Computed values

r²SCAN predicts that Tb₂Ti₂O₅S₂ in No. 139 has a volume of 14.9 Å³/atom. As measured, it has a volume of 14.89 Å³/atom (diffraction).
r²SCAN predicts that Rb₂NiP₂ in No. 51 has a volume of 29.6 Å³/atom.
r2SCAN+rVV10 predicts that RbNbO2S in P4mm has a formation energy of -2.20 eV/atom.
r²SCAN gives BaMg₂ in No. 227 a magnetic moment of 0.00 μB/atom.
HSE06 gives Cu3HfTe3I in R3m a calculated band gap of 1.93 eV.
PBE predicts that molybdenum disulfide in No. 8 has a formation energy of -0.78 eV/atom. Experiment gives MoS2 (molybdenite, C7, P63/mmc) a formation enthalpy of -276.1 kJ/mol, or -0.9539 eV/atom (298.15 K).
r²SCAN predicts that CrBeB in No. 62 has a shear modulus of 197.9 GPa and a Young's modulus of 443 GPa.
r²SCAN gives Mg₆Ni₂Sn in No. 71 a volume of 19.1 Å³/atom.
r²SCAN predicts that EuTiSbO6 in P312 has a density of 5.97 g/cm³ and a cohesive energy of 5.58 eV/atom.
HSEsol gives MgAl₂Se₄ in No. 166 a formation energy of -1.11 eV/atom.
r²SCAN predicts that Ba₄Zr₅O₁₄ in No. 65 has a volume of 14.7 Å³/atom.
r2SCAN+D4 gives tetraarsenic triselenide in No. 62 a density of 4.26 g/cm³ and an energy above competing phases of 23 meV/atom.
PBE gives TbPd₂CuIn₂ in No. 164 a density of 9.70 g/cm³ and a states at Fermi level of 0.25 per eV per atom.
r²SCAN predicts that Ti2CoAu2 in I4/mmm has a density of 11.65 g/cm³, an energy above competing phases of 35 meV/atom, a cohesive energy of 4.61 eV/atom and a states at Fermi level of 0.35 per eV per atom.
PBE predicts that UAsTe in No. 139 has a magnetic moment of 0.00 μB/atom. Experimentally, it has a saturation moment per atom of 0.43 μB (magnetization).
r2SCAN+rVV10 gives LiAsF₆·H₂O in No. 74 a magnetic moment of 0.00 μB/atom.